Calculated properties

Sr2CoAuN in P4/mmm / PET-OMat-S (machine-learned potential) / volume 21.1 Å³ per atom
Eu2FeH6 in Fm-3m, +0.5% isotropic strain within the (001) plane / LC-ωPBE / volume 10.9 Å³ per atom
AgBaLaS3 in Cmcm / DFT-r2SCAN / volume 26.4 Å³ per atom
GaBr2I in P63/mmc / DFT-r2SCAN / volume 40.9 Å³ per atom
ordered Ba0.5Sr0.5In in P4/mmm / rMS-RPBEl / volume 37.1 Å³ per atom
Te6TiZr2 in C2/m / r2SCAN+rVV10 / volume 29.8 Å³ per atom
CuLaSi in P6_3/mmc / DFT-PBEsol / volume 20.7 Å³ per atom [expt.: volume 21.41 Å³/atom (diffraction)]
Ir7Sn in Fm-3m / SOGGA / volume 14.5 Å³ per atom